DFT results

crystal, symmetry, system, experiment, method, remark, cell volume per atom [Å³/atom]
Ti3Co2NiSi3, Cm, -, -, PET-OMat-S (machine-learned potential), -, 14.7
HgPbSTe, R3m, -, -, revTPSS, -, 35.0
WFe5, P-62m, -, -, r2SCAN, doubtful, 10.9
NaSnPO5, C2/c, -, -, r2SCAN, -, 12.0
VRuCoNi, Pmmm, -, -, LDA, -, 11.2
YO2, Fm-3m, -, YO2 (P21/c): volume = 17.16 Å³/atom (diffraction), PBEsol, -, 12.8
KLuO2, P63/mmc, at 10 GPa, -, PBEsol, -, 13.7
C5H7N11O6, P-1, 1 GPa, "C5H7N11O6 (P-1) at ambient pressure: volume = 9.97 Å³/atom (150 K, diffraction)", PET-OMAD-S+D3(BJ) (machine-learned potential), -, 9.2
Pt2In, P63/mmc, -, -, r2SCAN, -, 16.9
HgI, I4/mmm, at 0.5 GPa, HgI (I4/mmm) at ambient pressure: volume = 35.39 Å³/atom (diffraction), r²SCAN+D3(BJ), -, 34.8
AuIn, Pnma, +1.2% uniaxial strain along [100], -, PBEsol, -, 20.8
CaNi2AlSi, I-4m2, -, -, PBEsol, -, 15.5
FeAlSi2, Cmcm, +3% uniaxial strain along [001], -, r2SCAN, -, 13.0
MoNiAg2Al6, Amm2, 9 GPa, -, HISS, -, 14.0
Sr3MoO6, P21/c, -, -, CHGNet 0.3.0 (machine-learned potential), -, 15.2
LuF3, P63/mmc, -, -, PET-MAD-S 1.6 (machine-learned potential), -, 11.0
Bi2Sb2Se3Te3, P2/m, -, -, LDA, -, 29.3
CuBi2S3F, P21/m, uniaxial [010] strain of -1%, -, PBEsol, -, 19.5
PtNi4Al5, P4/m, biaxially strained by -1% in the (001) plane, -, r2SCAN, -, 12.2
Cu5Zn4In, P4/mmm, uniaxial [110] strain of -1.6%, -, HSE06, -, 13.7
Cs3RbSn4Bi4, Cm, -1.5% uniaxial strain along [001], -, PET-OMat-S (machine-learned potential), -, 44.6
Cd5Hg2STe6, Cm, biaxially strained by -1.2% in the (001) plane, -, PET-MAD-S 1.6+D3(BJ) (machine-learned potential), -, 32.8
Rh4CuAl5, P4/mmm, -, -, r2SCAN, -, 13.2
Ta8Hg, I4/mmm, +0.8% uniaxial strain along [110], -, r2SCAN, -, 18.3
Hg3S2Se, P63mc, biaxially strained by +3% in the (0001) plane, -, PET-OMat-S+D3(BJ) (machine-learned potential), -, 28.0
Cs2TlCl3, Immm, -, -, r2SCAN, -, 39.4
Mo5Ni2, C2/m, -, -, r2SCAN, -, 14.3
BaB2O3F2, P31m, -, -, r²SCAN+rVV10, -, 10.7
Gd3Pt2AuIn3, P-62m, -, -, PBEsol+U, -, 21.9
Co2Cu2Al3, I4mm, -, -, PBEsol, -, 11.8
Ru6PtNi2, P-3m1, -, -, LDA, -, 12.8
Cd3N2, C2/m, -, -, PBEsol, -, 15.0